DFT results

GdCuZn (Imm2) by PET-OMat-S (machine-learned potential) => formation energy per atom -0.33 eV atom⁻¹
Co2PF (R-3m) by CHGNet 0.3.0 (machine-learned potential) (remark: doubtful: it relaxed to a cell whose proportions differ from the given one's by over 8%) => second-order elastic constant C44 4.91 GPa, Poisson's ratio (Hill) 0.436
Bi2InGaO6 (P-6m2) by rSCAN => volume 14.3 Å3/atom
ordered Sn0.1Si0.4Ge0.5 (I-4m2) by PBEsol (remark: doubtful: it includes the strain energy of another functional's geometry) => formation energy per atom 0.05 eV atom⁻¹
Hf2WMo3N6 (P3m1) by r²SCAN => electronic DOS in a window of about ±0.4 eV centered on the Fermi energy 0.345 states/eV per atom
Mg2PBr (R3m) by PBE0 => computed smallest valence-to-conduction band gap at the same k-point 1.860 eV
Li2SnMoO6 (R3) by GW (G0W0@PBE) => computed smallest valence-to-conduction band gap at the same k-point 3.594 eV
SrAgBi (P63/mmc), shear strain of +3.38% between the [11-20] and [0001] directions by PBE => computed electronic band gap 0.00 eV
calcium titanate (CaTiO3) (R3m) by PBEsol => formation energy per atom -3.21 eV atom⁻¹ [lab value: CaTiO3 (Pnma): formation enthalpy -1660.6 kJ/mol (298 K)]
Cd3MgSe3Te (P3m1), +1.5% uniaxial strain along [11-20] by HSE06@PBE => computed electronic band gap 1.40 eV
InGaS2, sheet, on the lattice of InGaSe2 by r²SCAN (remark: doubtful) => IP 6.41 eV
Ga3P2As (Cm), ordered variant in Cm by PBE => volume 22.2 Å3/atom
KFe2As2 (I4/mmm) by PET-OMat-S (machine-learned potential) => volume 20.0 Å3/atom
TaNb3VN5 (Cm), -3.6% biaxial strain parallel to (001) by r²SCAN => maximum first-shell Nb–neighbour separation r_max 2.317 angstrom, (001) out-of-plane strain 2.334 %
HfNi3 (R-3m) by r²SCAN => formation energy per atom -0.50 eV atom⁻¹ [lab value: HfNi3 (P63/mmc): formation enthalpy -200 kJ/mol]
RbNa2CrO3 (Pnma) by PBE+U => formation energy per atom -1.74 eV atom⁻¹